Al2InN3 (space group P3m1), uniaxially strained by +2% along [0001]
functional: PBEsol
strain-induced change in total energy: 5.026 meV/atom
tension-positive uniaxial stress: 6.815 GPa

Ni2AgSb (space group Fm-3m)
functional: BEEF-vdW
elastic stiffness coefficient c44: 43.51 GPa
Poisson's ratio (Voigt–Reuss–Hill average): 0.395
longitudinal sound velocity vl (polycrystalline): 4.010 km s⁻¹
shear sound speed (polycrystalline): 1.669 km s⁻¹
Debye temperature derived from elastic moduli: 226.8 K

Ir6Zn3Al2Ga (space group Immm), +2.4% shear strain between [001] and [010]
functional: r²SCAN+SOC
DOS within ~0.4 eV of EF: 0.310 states/eV per atom

strontium zinc oxide (space group R-3m)
functional: PBEsol+D3(BJ)
V/N: 18.1 Å^3/atom
observed: SrZnO2 (Pnma): volume = 13.90 Å³/atom (diffraction)

AuNi2Lu3 (space group P4/mmm)
functional: MACE-MPA-0 (machine-learned potential)
remark: without LO-TO splitting
highest-frequency Γ mode without LO–TO splitting: 114 cm^-1

triiron aluminide (space group Fm-3m), +1.2% (111) biaxial strain
functional: HSE06
frequency of the lowest Γ-point optical mode (negative values denote imaginary frequencies): 193.7 cm^-1

NbHf2Se6 (space group R-3)
functional: r2SCAN
remark: doubtful: it includes the strain energy of another functional's geometry
formation energy: -1.31 eV per atom

In3Sc6CdMg2 (space group C2/m), -1.2% (100) biaxial strain
functional: HISS
V/N: 22.0 Å^3/atom

WSrCd2O6 (space group C2/m)
functional: r2SCAN
V/N: 13.8 Å^3/atom

BiAlHg2O6 (space group R3)
functional: PBEsol
formation energy: -1.16 eV per atom

L12 Ir3V
functional: HSE12
computed band gap Eg: 0.00 eV

Ga4Se2TeS3 (space group P1)
functional: BLYP
remark: doubtful: it includes the strain energy of another functional's geometry
energy of mixing ΔE_mix (reference states: Ga2SeTe2 and Ga2SeS2, both in space group Imm2): 19.84 meV/atom